B2 YMg was studied in HSE06+D3, where its bulk modulus B0 equals 47 GPa. As measured, YMg (Pm-3m) has a bulk modulus of 42 GPa (Voigt average from measured stiffnesses).

EuTiO3 (space group Pm-3m) was studied in PBE0, where its bulk modulus B0 equals 197 GPa. Experiment gives it a bulk modulus of 180.9 GPa (cubic perovskite, powder, 300 K, high-pressure x-ray diffraction).

zinc blende BP was studied in BLYP, where its bulk modulus B0 equals 148 GPa. Experimentally, BP (F-43m) has a bulk modulus of 173 GPa (zinc blende, elastic measurements).

Within r²SCAN+rVV10, kagome-staircase Ni3V2O8 is found to have a bulk modulus B0 of 150 GPa. In experiments on Ni3V2O8 (Cmce), the bulk modulus is 139 GPa (orthorhombic kagome staircase, 300 K, high-pressure synchrotron powder XRD).

Within BEEF-vdW, delta′-LiAl3 (space group Pm-3m) is found to have a bulk modulus B0 of 68 GPa.

Within r2SCAN, W5B21 (space group #176) is found to have a bulk modulus B0 of 294 GPa.

AlB2-type TaB2 (space group P6/mmm) was studied in r²SCANh, where its bulk modulus B0 equals 325 GPa. Measurements on it find a bulk modulus of 336.3 GPa (AlB2-type hexagonal, powder, equation of state from high-pressure X-ray diffraction).

Within HSE06, Be (space group #194) is found to have a bulk modulus B0 of 125 GPa. In experiments on Be (P63/mmc), the bulk modulus is 114.4 GPa (hcp, 298 K, self-consistent average of single-crystal elastic constants).

Within PBE, Cr2GeC MAX phase (space group #194) is found to have a bulk modulus B0 of 183 GPa. In experiments on it, the bulk modulus is 182 GPa (MAX phase).

Within PET-OMAD, Reuss's bound at 300 K, on a structure that the potential relaxed and DFT didn't, Rh is found to have a bulk modulus B0 of 286 GPa. As measured, Rh (Fm-3m) has a bulk modulus of 276 GPa (fcc, 298 K, annealed).

Within BEEF-vdW, defect stannite HgIn2Te4 is found to have a bulk modulus B0 of 22 GPa. Experimentally, HgIn2Te4 (I-42m) has a bulk modulus of 29.9 GPa (defect stannite, single crystal, 77 K, ultrasonic).

spinel Sn3N4 (space group Fd-3m) was studied in LDA, where its bulk modulus B0 equals 189 GPa. Experiment gives Sn3N4 (Fd-3m) a bulk modulus of 149 GPa (γ, spinel, equation of state).

Within revPBE, orthorhombic BeSiN2 is found to have a bulk modulus B0 of 213 GPa.

hcp Ho was studied in vdW-DF2, where its bulk modulus B0 equals 43 GPa. As measured, it has a bulk modulus of 40.4 GPa (298 K).

Within r²SCANh, GaAs is found to have a bulk modulus B0 of 75 GPa. When it is measured, the bulk modulus is 75 GPa (cubic).

Within r²SCAN+D3, gamma-CuBr (space group F-43m) is found to have a bulk modulus B0 of 53 GPa. As measured, it has a bulk modulus of 38.7 GPa.

Within B3LYP, rutile FeF2 is found to have a bulk modulus B0 of 100 GPa. In experiments on FeF2 (P42/mnm), the bulk modulus is 100 GPa (rutile, single crystal, 298 K, isothermal, high-pressure X-ray diffraction).

Within rVV10, CsMnBr3 (space group P63/mmc) is found to have a bulk modulus B0 of 20 GPa.

rock salt CaTe (space group #225) was studied in BLYP, where its bulk modulus B0 equals 34 GPa. Measurements on CaTe (Fm-3m) find a bulk modulus of 41.8 GPa (high-pressure X-ray diffraction).

HfB2O5 (space group #14) (single point on the r2SCAN geometry) was studied in RPA, where its bulk modulus B0 equals 255 GPa. Experimentally, HfB2O5 (P21/c) has a bulk modulus of 223 GPa (single crystal, synchrotron single-crystal X-ray diffraction in a diamond anvil cell).

Fe4O5 (space group #63) was studied in r2SCAN, where its bulk modulus B0 equals 204 GPa. Experimentally, it has a bulk modulus of 190 GPa (single-crystal and powder X-ray diffraction in neon).

aluminate sodalite Ca4Al6WO16 (space group #217) was studied in r²SCAN0, where its bulk modulus B0 equals 93 GPa. Experiment gives Ca4Al6WO16 (sodalite type) a bulk modulus of 59 GPa.

Within HSEsol, Pb (space group Fm-3m) is found to have a bulk modulus B0 of 51 GPa. When Pb (Fm-3m) is measured, the bulk modulus is 43 GPa (300 K).

C54 TiSi2 was studied in OFR2, where its bulk modulus B0 equals 148 GPa. Experiment gives it a bulk modulus of 148.9 GPa (single crystal, Hill average of Nakamura's measured elastic constants).

diamond cubic Sn was studied in PBE0, where its bulk modulus B0 equals 45 GPa. As measured, Sn (Fd-3m) has a bulk modulus of 42.5 GPa (semiconducting form).

CuAs2O4 (space group #135) was studied in r²SCAN+rVV10, where its bulk modulus B0 equals 44 GPa.

Within optB88-vdW, TlCl (space group #221) is found to have a bulk modulus B0 of 28 GPa. Experiment gives it a bulk modulus of 24 GPa (adiabatic).

tetragonal TlInSe2 was studied in rev-vdW-DF2, where its bulk modulus B0 equals 28 GPa.

Within PBE0, Reuss's bound, as under hydrostatic pressure, Ni2Si (space group #62) is found to have a bulk modulus B0 of 196 GPa. As measured, it has a bulk modulus of 147 GPa (orthorhombic Pbnm, x-ray diffraction).

rock salt HfN (space group #225) was studied in optB86b-vdW, where its bulk modulus B0 equals 285 GPa. Experimentally, HfN (Fm-3m) has a bulk modulus of 306 GPa (rock salt).

Ta (space group Im-3m) was studied in LDA, where its bulk modulus B0 equals 219 GPa. As measured, Ta (Im-3m) has a bulk modulus of 200 GPa.

InNbO4 (space group P2/c) was studied in PBE, where its bulk modulus B0 equals 161 GPa. Experiment gives it a bulk modulus of 179 GPa (wolframite).